DFT results

r²SCAN gives ilmenite AgSbO3 in R-3 a volume of 13.8 Å^3/atom. In the lab, AgSbO3 (Fd-3m) shows a volume of 13.44 Å³/atom (298 K, diffraction).
r2SCAN+U gives the manganese oxide Mn5O8 in C2/m a volume of 10.5 Å^3/atom. Experimentally, it has a volume of 10.42 Å³/atom (diffraction).
r²SCAN gives SrAg3Sb2 in C2/m a volume of 24.9 Å^3/atom.
r²SCAN gives the hafnium titanium carbide HfTi2C3 in Immm a volume of 11.0 Å^3/atom.